Q: What does PBEsol give for WNb2Mo3 (space group Amm2, orthorhombic)?
A: The polycrystalline longitudinal elastic wave velocity v_l is 5.937 km s⁻¹, the transverse acoustic velocity v_T in polycrystalline form is 3.105 km s⁻¹ and the Θ_D (elastic) is 410.1 K.

Task: estimate the PBEsol result for Mg3HfZr2Ni6 (space group Immm, orthorhombic).
Answer: polycrystalline longitudinal elastic wave velocity v_l 5.313 km s⁻¹, transverse acoustic velocity v_T in polycrystalline form 2.770 km s⁻¹ and Θ_D (elastic) 377.2 K

Q: What does PBEsol give for Sc8In2AlGa (space group Imm2, orthorhombic)?
A: The polycrystalline longitudinal elastic wave velocity v_l is 5.439 km s⁻¹, the transverse acoustic velocity v_T in polycrystalline form is 3.114 km s⁻¹ and the Θ_D (elastic) is 371.7 K.

Q: What does PET-OMat-S (machine-learned potential) give for MgZnSn (space group F-43m)?
A: The polycrystalline longitudinal elastic wave velocity v_l is 3.409 km s⁻¹, the transverse acoustic velocity v_T in polycrystalline form is 1.643 km s⁻¹ and the Θ_D (elastic) is 194.8 K.

Task: estimate the PBEsol result for Li2Al2Te3Se (space group C2, monoclinic).
Answer: polycrystalline longitudinal elastic wave velocity v_l 3.548 km s⁻¹, transverse acoustic velocity v_T in polycrystalline form 1.852 km s⁻¹ and Θ_D (elastic) 203.9 K

Q: What does PBEsol give for LaAg4In (space group Cmmm, orthorhombic)?
A: The polycrystalline longitudinal elastic wave velocity v_l is 3.879 km s⁻¹, the transverse acoustic velocity v_T in polycrystalline form is 1.959 km s⁻¹ and the Θ_D (elastic) is 236.4 K.

Task: estimate the r²SCAN result for Sc2SeS2 (space group Fdd2, orthorhombic).
Answer: polycrystalline longitudinal elastic wave velocity v_l 5.637 km s⁻¹, transverse acoustic velocity v_T in polycrystalline form 3.367 km s⁻¹ and Θ_D (elastic) 394.4 K

Task: estimate the PBEsol result for Ta4Nb2Mo (space group Cmmm).
Answer: polycrystalline longitudinal elastic wave velocity v_l 4.463 km s⁻¹, transverse acoustic velocity v_T in polycrystalline form 1.900 km s⁻¹ and Θ_D (elastic) 245.3 K

Q: What does PBEsol give for Y4AsBi2Sb (space group Cmmm, orthorhombic)?
A: The polycrystalline longitudinal elastic wave velocity v_l is 4.055 km s⁻¹, the transverse acoustic velocity v_T in polycrystalline form is 2.319 km s⁻¹ and the Θ_D (elastic) is 252.0 K.

Task: estimate the LDA result for BeMg2ZnS4 (space group P-42m, tetragonal).
Answer: polycrystalline longitudinal elastic wave velocity v_l 6.415 km s⁻¹, transverse acoustic velocity v_T in polycrystalline form 3.230 km s⁻¹ and Θ_D (elastic) 405.6 K

Task: estimate the PBEsol result for rock-salt SnSe (space group Fm-3m, cubic).
Answer: polycrystalline longitudinal elastic wave velocity v_l 3.996 km s⁻¹, transverse acoustic velocity v_T in polycrystalline form 2.225 km s⁻¹ and Θ_D (elastic) 248.7 K
In experiments on SnSe (Pnma), the longitudinal speed of sound is 2730 m/s (ultrasonic pulse echo), the transverse speed of sound is 1250 m/s, or 1.25 km/s (ultrasonic pulse echo) and the Debye temperature is 189 K (polycrystal, calorimetric, T^3 term of the low-temperature heat capacity).

Task: estimate the PBEsol result for Cs2K2NaLi3Te4 (space group Fmm2, orthorhombic).
Answer: polycrystalline longitudinal elastic wave velocity v_l 2.774 km s⁻¹, transverse acoustic velocity v_T in polycrystalline form 1.536 km s⁻¹ and Θ_D (elastic) 158.4 K

Task: estimate the PET-OMat-S (machine-learned potential) result for SrYIr4 (space group F-43m, cubic).
Answer: polycrystalline longitudinal elastic wave velocity v_l 4.187 km s⁻¹, transverse acoustic velocity v_T in polycrystalline form 2.032 km s⁻¹ and Θ_D (elastic) 255.9 K

Task: estimate the PBEsol result for Y2Pt2Ag (space group Immm, orthorhombic).
Answer: polycrystalline longitudinal elastic wave velocity v_l 3.837 km s⁻¹, transverse acoustic velocity v_T in polycrystalline form 1.673 km s⁻¹ and Θ_D (elastic) 205.0 K

Task: estimate the PBEsol result for TaNbV3 (space group Cm, monoclinic).
Answer: polycrystalline longitudinal elastic wave velocity v_l 4.910 km s⁻¹, transverse acoustic velocity v_T in polycrystalline form 1.727 km s⁻¹ and Θ_D (elastic) 237.5 K

Q: What does PBEsol give for TaNbNi (space group Ima2, orthorhombic)?
A: The polycrystalline longitudinal elastic wave velocity v_l is 5.167 km s⁻¹, the transverse acoustic velocity v_T in polycrystalline form is 2.512 km s⁻¹ and the Θ_D (elastic) is 338.9 K.

Q: What does PBEsol give for K4H4Te3S (space group P1, triclinic)?
A: The polycrystalline longitudinal elastic wave velocity v_l is 2.742 km s⁻¹, the transverse acoustic velocity v_T in polycrystalline form is 1.389 km s⁻¹ and the Θ_D (elastic) is 156.0 K.

Task: estimate the r²SCAN result for AlN (space group F-43m, cubic).
Answer: polycrystalline longitudinal elastic wave velocity v_l 10.94 km s⁻¹, transverse acoustic velocity v_T in polycrystalline form 6.398 km s⁻¹ and Θ_D (elastic) 967.3 K
Experiment gives AlN (P63mc) a longitudinal speed of sound of 10400 m/s (single crystal, thickness extensional mode), a transverse speed of sound of 6.396 km/s (single crystal, average of measured single-crystal elastic constants) and a Debye temperature of 1150 K (298 K).

Q: What does PBEsol give for MgZnZr2Rh2 (space group Imma, orthorhombic)?
A: The polycrystalline longitudinal elastic wave velocity v_l is 5.032 km s⁻¹, the transverse acoustic velocity v_T in polycrystalline form is 2.699 km s⁻¹ and the Θ_D (elastic) is 351.2 K.

Q: What does PBEsol give for CsAuTe2Se (space group C2/c, monoclinic)?
A: The polycrystalline longitudinal elastic wave velocity v_l is 1.961 km s⁻¹, the transverse acoustic velocity v_T in polycrystalline form is 0.998 km s⁻¹ and the Θ_D (elastic) is 102.3 K.

Q: What does PET-OMat-S (machine-learned potential) give for AgNiP (space group F-43m, cubic)?
A: The polycrystalline longitudinal elastic wave velocity v_l is 4.424 km s⁻¹, the transverse acoustic velocity v_T in polycrystalline form is 1.537 km s⁻¹ and the Θ_D (elastic) is 209.9 K.

Q: What does HSE06 give for ScHf3Ti2 (space group Amm2)?
A: The polycrystalline longitudinal elastic wave velocity v_l is 4.595 km s⁻¹, the transverse acoustic velocity v_T in polycrystalline form is 2.692 km s⁻¹ and the Θ_D (elastic) is 321.5 K.

Q: What does MACE-MPA-0 (machine-learned potential) give for Ga2AlInAs3Sb (space group Cm)?
A: The polycrystalline longitudinal elastic wave velocity v_l is 4.306 km s⁻¹, the transverse acoustic velocity v_T in polycrystalline form is 2.333 km s⁻¹ and the Θ_D (elastic) is 260.0 K.

Q: What does PBEsol give for BaSrLa2Zn4Si4 (space group C2/m, monoclinic)?
A: The polycrystalline longitudinal elastic wave velocity v_l is 4.914 km s⁻¹, the transverse acoustic velocity v_T in polycrystalline form is 2.958 km s⁻¹ and the Θ_D (elastic) is 341.9 K.

Task: estimate the PET-MAD-S 1.6+D3(BJ) (machine-learned potential) result for CsRbKBi (space group F-43m).
Answer: polycrystalline longitudinal elastic wave velocity v_l 2.312 km s⁻¹, transverse acoustic velocity v_T in polycrystalline form 1.340 km s⁻¹ and Θ_D (elastic) 127.2 K

Task: estimate the PET-OMat-S+D3(BJ) (machine-learned potential) result for Be4SeO7 (space group F-43m).
Answer: polycrystalline longitudinal elastic wave velocity v_l 9.888 km s⁻¹, transverse acoustic velocity v_T in polycrystalline form 5.862 km s⁻¹ and Θ_D (elastic) 944.8 K

Q: What does PBEsol give for Mg2PbSeS2 (space group C2/m, monoclinic)?
A: The polycrystalline longitudinal elastic wave velocity v_l is 4.695 km s⁻¹, the transverse acoustic velocity v_T in polycrystalline form is 2.658 km s⁻¹ and the Θ_D (elastic) is 318.9 K.

Q: What does PBEsol give for Al2B2As3P (space group Pm, monoclinic)?
A: The polycrystalline longitudinal elastic wave velocity v_l is 6.579 km s⁻¹, the transverse acoustic velocity v_T in polycrystalline form is 3.822 km s⁻¹ and the Θ_D (elastic) is 490.0 K.

Q: What does PBEsol give for Na3AgAu2C6 (space group C2/m, monoclinic)?
A: The polycrystalline longitudinal elastic wave velocity v_l is 3.999 km s⁻¹, the transverse acoustic velocity v_T in polycrystalline form is 2.184 km s⁻¹ and the Θ_D (elastic) is 276.9 K.

Task: estimate the rigid-ion Morse (force field) result for Ca3SiO5 (space group P-43m, cubic).
Answer: polycrystalline longitudinal elastic wave velocity v_l 6.978 km s⁻¹, transverse acoustic velocity v_T in polycrystalline form 3.397 km s⁻¹ and Θ_D (elastic) 471.9 K

Task: estimate the PBEsol result for Ga2Al3Sb3As2 (space group Imm2, orthorhombic).
Answer: polycrystalline longitudinal elastic wave velocity v_l 4.734 km s⁻¹, transverse acoustic velocity v_T in polycrystalline form 2.691 km s⁻¹ and Θ_D (elastic) 299.6 K

Task: estimate the PBEsol result for Ti8LiPtCu2 (space group C2/m, monoclinic) (remark: doubtful: it relaxed to a cell whose proportions differ from the given one's by over 8%).
Answer: polycrystalline longitudinal elastic wave velocity v_l 5.463 km s⁻¹, transverse acoustic velocity v_T in polycrystalline form 2.768 km s⁻¹ and Θ_D (elastic) 373.1 K